Compound; Symmetry; Case; Theory; Result; experiment
hexagonal Mg2LaZnP3; P63/mmc, no. 194; -; r2SCAN+SOC; calculated lowest direct band-gap energy E_dir 1.684 eV; -
triclinic LiAgGa2Se3Te; P1, no. 1; -; LDA; calculated lowest direct band-gap energy E_dir 1.043 eV; -
rhombohedral Bi3InS6; R3m, no. 160; +4.5% biaxial strain in the (0001) plane; HSE06+D3(BJ); "calculated lowest direct band-gap energy E_dir 0.955 eV; E_strain 33.00 meV/atom; mean in-plane stress σ∥ (positive = tensile) 4.745 GPa"; -
rhombohedral Sc3AlN4; R-3m, no. 166; -; r2SCANh; calculated lowest direct band-gap energy E_dir 2.594 eV; -
tetragonal MgAg2SnSe4; I-42m, no. 121; -0.5% biaxial strain in the (100) plane; HSE06; "calculated lowest direct band-gap energy E_dir 1.048 eV; E_strain 0.173 meV/atom; mean in-plane stress σ∥ (positive = tensile) -0.199 GPa"; -
tetragonal CdZn3O4; P-4m2, no. 115; -; SCAN0; calculated lowest direct band-gap energy E_dir 2.738 eV; CdZn3O4 (alloy, P63mc): band gap = 2.46 eV (film, near-band-edge luminescence)
rhombohedral Mg6CdO7; R-3m, no. 166; -; TASK; calculated lowest direct band-gap energy E_dir 3.864 eV; -
BeTe; R-3m; -; HSE12; calculated lowest direct band-gap energy E_dir 3.781 eV; BeTe (F-43m): smallest direct gap = 4.2 eV
Hf2TaIrO8; Cmm2; -; HSE06; calculated lowest direct band-gap energy E_dir 2.495 eV; -
RbHgScF6; P312; -; DD-r2SCANH+SOC; calculated lowest direct band-gap energy E_dir 8.729 eV; -
KTl2InBr4; P2/m; -2.4% biaxial strain in the (100) plane; HSE06; calculated lowest direct band-gap energy E_dir 2.362 eV; -
trigonal MgZnS2; P3m1, no. 156; at 4 GPa; B3LYP; calculated lowest direct band-gap energy E_dir 4.188 eV; -
BaBi2ZrO6; R-3; -; optB88-vdW; calculated lowest direct band-gap energy E_dir 2.447 eV; -
tetragonal BeMgSi2As4; I-42m, no. 121; -; r2SCAN+SOC; calculated lowest direct band-gap energy E_dir 0.751 eV; -
Al4As3Sb; Pmm2; at 4.5 GPa; TASK; calculated lowest direct band-gap energy E_dir 1.675 eV; -
orthorhombic Mg2ZnO3; Immm, no. 71; +1.6% uniaxial strain along [001]; optB86b-vdW; calculated lowest direct band-gap energy E_dir 3.546 eV; -